Computed values

M-yttrium tantalate, lithium-on-tantalum substitution (LiTa), 1 out of 8 by HSE06 (remark: doubtful: a hybrid seldom loses a moment, so this one has probably kept a false state from its start) => computed widest gap near the Fermi level 2.813 eV, computed gap between filled and empty levels 2.675 eV, net spin moment of the cell 0.000 μB, largest spin moment on one atom 0.801 μB [experimental value: undoped YTaO4 (C2/c): optical gap 5.0 eV (single crystal, absorption edge from Tauc plots of polarized transmittance)]
GaLuB₂O₅N in P1, triclinic, dopants on nearby sites by PBEsol (remark: doubtful) => computed widest gap near the Fermi level 2.658 eV
Sr₃B₂O₆ in R-3c, rhombohedral by HSE06 => computed widest gap near the Fermi level 6.209 eV, computed gap between filled and empty levels 6.209 eV
SnInCuS₄ thiospinel in Imma, orthorhombic, tellurium-on-sulfur substitution (TeS) (next to 1 Cu, 2 In and 1 Sn), 1 out of 16 by GW (G₀W₀@r2SCAN) => computed widest gap near the Fermi level 0.738 eV, computed gap between filled and empty levels 0.738 eV [experimental value: undoped SnInCuS4 (alloy, Fd-3m): band gap 1.58 eV (80 K, photoluminescence)]
CoPSe in P213 by AM05 => computed widest gap near the Fermi level 0.885 eV, computed gap between filled and empty levels 0.885 eV
ordered Ga₀.₈₇₅Al₀.₁₂₅P₀.₅As₀.₅ in P3m1, trigonal, germanium-on-arsenic substitution (GeAs) (site 4 of 4), dopant: Ge, 6.25% by PBEsol => computed widest gap near the Fermi level 0.529 eV, computed gap between filled and empty levels 0.000 eV
rutile (titanium dioxide), bromine-on-oxygen substitution (BrO), 1 out of 32 by r2SCAN => computed widest gap near the Fermi level 2.083 eV, computed gap between filled and empty levels 0.000 eV [experimental value: undoped TiO2 (rutile, P42/mnm): band gap 3.0 eV (bulk)]
lithium trititanate in P2₁/m, monoclinic, indium-on-titanium substitution (InTi) (site 3 of 3), 1 out of 12 by DD-r2SCANH (remark: doubtful) => computed widest gap near the Fermi level 3.165 eV
Ti3GeO8 in P-4m2 by RS-DDH => computed widest gap near the Fermi level 3.800 eV, computed gap between filled and empty levels 3.800 eV
Cd3Zn4O7 in R3m, neutral Zn-on-Cd antisite (site 1 of 3), 42-atom cell by HSEsol => computed widest gap near the Fermi level 1.329 eV, computed gap between filled and empty levels 1.329 eV
Zn₅HgS₃Te₃ in P3m1, trigonal, neutral tellurium self-interstitial (Teᵢ), 36-atom supercell by PBEsol => computed widest gap near the Fermi level 0.325 eV, computed gap between filled and empty levels 0.325 eV
Mg2SiO4 in P-3m1 by mBJ => computed widest gap near the Fermi level 7.192 eV, computed gap between filled and empty levels 7.192 eV [experimental value: Mg2SiO4 (forsterite, Pnma): band gap 8.8 eV (298 K, approximate value)]
bismuth oxytelluride in I4/mmm, tetragonal by TPSSh => computed widest gap near the Fermi level 0.230 eV, computed gap between filled and empty levels 0.230 eV
SrFrF₃ in Pm-3m, cubic by r2SCAN => computed widest gap near the Fermi level 6.855 eV, computed gap between filled and empty levels 6.855 eV
Nb₂Mg₃O₈ in C2/m, monoclinic by vdW-DF-cx => computed widest gap near the Fermi level 4.389 eV, computed gap between filled and empty levels 4.389 eV
BiInTe in Pnma, orthorhombic, antimony-on-tellurium substitution (SbTe), dopant: Sb, 25% by HSE06 => computed widest gap near the Fermi level 0.643 eV, computed gap between filled and empty levels 0.000 eV
Tl₆SI₄ in P4/mnc, tetragonal, cadmium-on-thallium substitution (CdTl) (site 1 of 2), 1 out of 24 by LDA (remark: doubtful: the moment doesn't fit the electron count, so bands are partly filled on this k-mesh) => computed widest gap near the Fermi level 1.012 eV, computed gap between filled and empty levels 0.000 eV [experimental value: undoped Tl6SI4 (P4/mnc): band gap 2.04 eV]
Rb2MgMnF6 in P4/mmm, neutral Rb interstitial, 30-atom cell by HSE06 (remark: not the ground state) => computed widest gap near the Fermi level 3.905 eV, computed gap between filled and empty levels 0.338 eV, net spin moment of the cell 14 μB, largest spin moment on one atom 4.419 μB
magnesium germanium arsenide in I-42d, tetragonal, selenium-on-germanium substitution (SeGe), 1 out of 8 by GW (G₀W₀@HSE06) => computed widest gap near the Fermi level 0.778 eV, computed gap between filled and empty levels 0.778 eV
Cd3Zn2SeTe4 in F222, Br substituting for Te (next to 2 Cd and 2 Zn), 1 in 12 by HSE06 => computed widest gap near the Fermi level 1.362 eV, computed gap between filled and empty levels 0.000 eV
ordered W₀.₂₅Mo₀.₇₅S₀.₇₅Se₁.₂₅ in Pm, monoclinic, antimony-on-selenium substitution (SbSe) (site 4 of 5), 1 out of 10 by HSE06+D3(BJ) => computed widest gap near the Fermi level 1.018 eV, computed gap between filled and empty levels 0.000 eV
Cu₂BeSiS₄ in I-42m, tetragonal, lead-on-copper substitution (PbCu), 1 out of 10 by HSE06 => computed widest gap near the Fermi level 2.266 eV, computed gap between filled and empty levels 0.000 eV
Al₂In₂Sc₄ON₇ in R3m, rhombohedral, well-separated dopants by PBEsol => computed widest gap near the Fermi level 1.006 eV, computed gap between filled and empty levels 0.000 eV
NiBa₃N₂O in P4/mmm, tetragonal by LC-ωPBE => computed widest gap near the Fermi level 6.091 eV, computed gap between filled and empty levels 6.091 eV, largest spin moment on one atom 1.237 μB